## ScBiSe3 (P-1, #2)
SevenNet-l3i5 (machine-learned potential) results
remark: without LO-TO splitting
highest phonon wavenumber at q = 0 (without LO–TO splitting): 240 cm-1

## Zr2IrCo (R-3m), +1.5% shear strain between [110] and [001]
r²SCAN results
electronic DOS in a window of about ±0.4 eV centered on the Fermi energy: 0.492 states/eV per atom
maximum local spin moment: 1.602 Bohr magnetons

## Sn2VMo2Se10 (P-3m1, #164)
r2SCAN+rVV10 results
computed bandgap: 0.00 eV

## BeLi2F4 (I-42m, #121)
PBEsol results
directional harmonic mean hole mass ⟨1/mh*⟩⁻¹: 2.061 m_e

## CrTa4ZrB6 (P2/m)
PBEsol results
mean atomic volume: 11.7 A^3/atom

## Sn5Ge3O8 (I4mm), on the lattice of Pb5Ge3O8
PBEsol results
average electron effective mass: 0.30 m_e

## SbCl5 (P6_3/mmc, #194)
LDA (VWN) results
computed bandgap: 1.62 eV

## Ga2O3 (P63/mmc)
MACE-MPA-0+D3(BJ) (machine-learned potential) results
C44: 100.3 GPa
ν_VRH: 0.323
speed of sound (longitudinal, polycrystalline): 6.998 km/s
polycrystalline transverse sound velocity: 3.582 km/s
Debye temperature from elastic constants: 547.2 K
lab value: Ga2O3 (C2/m): Debye temperature = 562 K (single crystal, from elastic constants measured by resonant ultrasound spectroscopy); Ga2O3 (β, C2/m): Poisson's ratio = 0.295 (298 K, Voigt average of measured single-crystal stiffnesses)

## SnPt3S4Se4 (P3m1, #156)
SCAN+rVV10 results
mean atomic volume: 21.2 A^3/atom

## Sr2ZrHfO6 (Fm-3m, #225)
HSE06 results
computed bandgap: 5.09 eV

## Au2InSn (R-3m, #166)
MACE-MPA-0 (machine-learned potential) results
remark: doubtful: it relaxed to a cell whose proportions differ from the given one's by over 8%
B0: 55 GPa

## HfSc2Zn3 (P4/mmm, #123)
r²SCAN results
B0: 95 GPa